Q: What does SevenNet-l3i5 (machine-learned potential) give for a sheet of Hf2ZrSe6 (-3% biaxial strain in its plane)?
A: The elastic strain energy is 18.05 meV/atom and the average in-plane stress (tensile positive) is -2.489 N/m.

Q: What does PET-MAD-S 1.6 (machine-learned potential) give for WMoGeSi₃ in Pm, No. 6 ((001)-plane biaxial strain: +2%)?
A: The cell volume per atom is 14.2 Å^3/atom.

Task: estimate the rev-vdW-DF2 result for ThIr2Si2 in P4/nmm (+3% biaxial strain in the (001) plane).
Answer: electronic density of states near the Fermi level (within about 0.2 eV) 0.534 states/eV per atom

Q: What does MACE-MPA-0 (machine-learned potential) give for hexagonal zinc sulphide?
A: The elastic modulus C44 is 26.19 GPa.
When it is measured, the C44 is 28.6 GPa.